Formula, Symmetry, Method, Remark, Net magnetic moment [μB per atom], measured
tetragonal FeTe, -, optB88-vdW, in its own antiferromagnetic order, 0.00, -
fcc Ni, -, r2SCAN, -, 0.74, saturation moment per atom 0.6 μB (fcc)
tetragonal U₃Si, I4/mcm, HSE06+D3, in its own antiferromagnetic order, 0.00, -
A15 SnNb₃, Pm3̄n, revPBE, -, 0.00, -
spinel CuRh2S4, Fd-3m, revPBE, -, 0.00, -
srebrodolskite (Fe₂Ca₂O₅), -, r2SCAN+U, in its own antiferromagnetic order, 0.00, -
Mn2Al3Si3O11(OH)3, P21/m, PBE+U, in its own antiferromagnetic order, 0.00, -
cubic AlZr₃, Pm3̄m, PBE0, -, 0.00, -
cubic Al₂₀V₂La, Fd3̄m, rVV10, -, 0.00, -
corundum-type V₂O₃, -, PBE+U, in its own antiferromagnetic order, 0.00, -
monoclinic EuKSiS₄, P2₁, B3LYP, -, 0.86, -
tetragonal ZnEu₂Ge₂OS₆, P4̄2₁m, r2SCANh, -, 1.17, -
C14 Os₂Y, P6₃/mmc, PBE0, -, 0.00, -
Fe2P-type Pd₂Ge, -, optB86b-vdW, -, 0.00, -
tetragonal Heusler SnFeRh₂, -, BEEF-vdW, -, 0.99, "saturation moment per atom 0.76 μB (tetragonally distorted Heusler, from low-field study)"
CuAl2-type Mn₂B, -, B3LYP, -, 2.22, -
Tl-2212 (Cu₂CaBa₂Tl₂O₈), -, HSEsol, in its own antiferromagnetic order, 0.00, -
L21 MnCo₂Si, -, optB86b-vdW, -, 1.25, "saturation moment per atom 1.242 μB (L2_1 Heusler, 5 K, SQUID magnetometry)"
CrF2, P21/c, r2SCANh, in its own antiferromagnetic order, 0.00, -
C15 Fe₂Gd, -, vdW-DF2, -, 1.17, saturation moment per atom 1.2 μB (C15 Laves (MgCu2 type))
tetragonal CsO2, I4/mmm, B3LYP, in its own antiferromagnetic order, 0.00, -
tolbachite (CuCl₂), C2/m, r2SCAN0, in its own antiferromagnetic order, 0.00, -
hexagonal Co₃YB₂, P6/mmm, LDA, -, 0.00, -
cubic Pt₃Co, Pm3̄m, vdW-DF2, -, 0.74, saturation moment per atom 0.7 μB